First-principles data

ZrGeO4 in F-43m, #216
functional: hybrid DFT (HSE06)
computed direct gap Eg^dir: 6.32 eV

Ba2SiSe4 in P2_1/m, #11
functional: hybrid DFT (HSE06)
computed direct gap Eg^dir: 3.29 eV
computed band gap with SOC: 3.22 eV

CuZn2AlSe4 in I-42m
functional: hybrid DFT (HSE06)
computed direct gap Eg^dir: 2.19 eV
computed band gap with SOC: 2.13 eV
density: 4.95 g/cm^3
energy above the lowest-energy combination of other phases: 1 meV/atom

SrGa2Sb2O7 in R32, #155
functional: hybrid DFT (HSE06)
computed direct gap Eg^dir: 4.55 eV
computed band gap with SOC: 4.26 eV

orthorhombic Bi2SiO5 in Cmc2_1, #36
functional: hybrid DFT (HSE06)
computed direct gap Eg^dir: 4.04 eV

CuGa2AsTe2 in I-4m2, #119
functional: HSE06+D3
computed direct gap Eg^dir: 1.11 eV
computed band gap with SOC: 0.91 eV
density: 5.95 g/cm^3
energy above the lowest-energy combination of other phases: 17 meV/atom

BaAl2O4 in P6_322, #182
functional: r2SCAN0
computed direct gap Eg^dir: 6.81 eV
density: 4.12 g/cm^3
energy above the lowest-energy combination of other phases: -22 meV/atom
measured: BaAl2O4 (P63): optical gap 6.5 eV (roughly, at 10 K, by ultraviolet excitation spectroscopy, on a powder), density 3.99 g/cm³

TiSn15H64 in P1
functional: hybrid DFT (HSE06)
computed direct gap Eg^dir: 3.02 eV
computed band gap with SOC: 3.00 eV

Ba3WO6 in Fm-3m, #225
functional: hybrid DFT (HSE06)
computed direct gap Eg^dir: 4.15 eV
computed band gap with SOC: 4.10 eV

sulvanite-type Cu3VSe4
functional: DFT (r2SCAN)
computed direct gap Eg^dir: 1.34 eV

ZB InP
functional: DFT (r2SCAN)
computed direct gap Eg^dir: 1.03 eV
measured: band gap 1.34 eV (zinc blende, 300 K)

BaSr2In6O12 in P-6
functional: hybrid DFT (HSE06)
computed direct gap Eg^dir: 3.61 eV
computed band gap with SOC: 3.50 eV
density: 6.95 g/cm^3
energy above the lowest-energy combination of other phases: 23 meV/atom